{"formula": "LiNiTiO₄", "sg": "C2/c", "xc": "r2SCAN+U", "cell volume per atom [A^3/atom]": 10.0}
{"formula": "Au₂Cd₃", "sg": "P3̄m1", "xc": "DFT (r2SCAN)", "cell volume per atom [A^3/atom]": 21.2}
{"formula": "Cs₁₂K₃Au₄", "sg": "Im3̄m", "xc": "DFT (r2SCAN)", "cell volume per atom [A^3/atom]": 81.2}
{"formula": "La3AlO6", "sg": "Cmc21", "xc": "r2SCAN+rVV10", "cell volume per atom [A^3/atom]": 15.4}
{"formula": "Ca2Au3Ga2", "sg": "Cmcm", "xc": "DFT (r2SCAN)", "cell volume per atom [A^3/atom]": 21.4}
{"formula": "K₂Pd₂Sn", "sg": "P3̄m1", "xc": "r2SCAN+rVV10", "cell volume per atom [A^3/atom]": 36.1}
{"formula": "B20 CoSi", "sg": "P2₁3", "xc": "r2SCAN-L", "cell volume per atom [A^3/atom]": 10.7}
{"formula": "Y₂SiTe", "sg": "R3̄m", "xc": "r2SCAN+rVV10", "cell volume per atom [A^3/atom]": 27.3}
{"formula": "Fe₇Ni₂", "sg": "C2/m", "xc": "DFT (r2SCAN)", "cell volume per atom [A^3/atom]": 11.6}
{"formula": "HgCd₂O₃", "sg": "C2/m", "xc": "DFT (r2SCAN)", "cell volume per atom [A^3/atom]": 14.7}
{"formula": "Dy₄MgS₇", "sg": "Cm", "xc": "DFT (r2SCAN)", "cell volume per atom [A^3/atom]": 22.0}
{"formula": "ZrBi", "sg": "Cmcm", "xc": "r2SCAN+D4", "cell volume per atom [A^3/atom]": 25.2, "experimental value": "volume 24.80 Å³/atom (293 K, diffraction)"}
{"formula": "Ag₂HgSiSe₂S₂", "sg": "C2", "xc": "DFT (r2SCAN)", "cell volume per atom [A^3/atom]": 23.9}
{"formula": "AuI", "sg": "P4₂/ncm", "xc": "r2SCAN+rVV10", "cell volume per atom [A^3/atom]": 31.9, "experimental value": "volume 32.48 Å³/atom (diffraction)"}
{"formula": "ScCoP", "sg": "Pnma", "xc": "DFT (r2SCAN)", "cell volume per atom [A^3/atom]": 13.7}
{"formula": "Sb₈Se₃", "sg": "R3̄m", "xc": "r2SCAN+D4", "cell volume per atom [A^3/atom]": 29.4}
{"formula": "BiSb3S6", "sg": "P21/m", "xc": "r2SCAN+rVV10", "cell volume per atom [A^3/atom]": 24.8}
{"formula": "BaTi6O13", "sg": "P-1", "xc": "r2SCANh", "cell volume per atom [A^3/atom]": 11.4, "experimental value": "volume 11.44 Å³/atom (diffraction)"}
{"formula": "Y₄S₅", "sg": "I4/m", "xc": "r2SCAN+rVV10", "cell volume per atom [A^3/atom]": 23.0}
{"formula": "As₂Te₂S", "sg": "R3̄m", "xc": "HSE06+D3", "cell volume per atom [A^3/atom]": 23.6}
{"formula": "Ba₂Si", "sg": "Pnma", "xc": "DFT (r2SCAN)", "cell volume per atom [A^3/atom]": 38.6}
{"formula": "GeAs₂S₆", "sg": "R3", "xc": "r2SCAN+rVV10", "cell volume per atom [A^3/atom]": 22.7}
{"formula": "Y₂BiO₂", "sg": "I4/mmm", "xc": "DFT (r2SCAN)", "cell volume per atom [A^3/atom]": 20.2}
{"formula": "GeV₃O₉", "sg": "C2/c", "xc": "r2SCANh", "cell volume per atom [A^3/atom]": 14.5}